Simulation summary

LDA run on MgTe (#225) finished: calculated largest gap near E_F = 0.333 eV, calculated occupied-unoccupied gap = 0.333 eV; vs lab value: MgTe (F-43m): band gap 3.67 eV (2 K)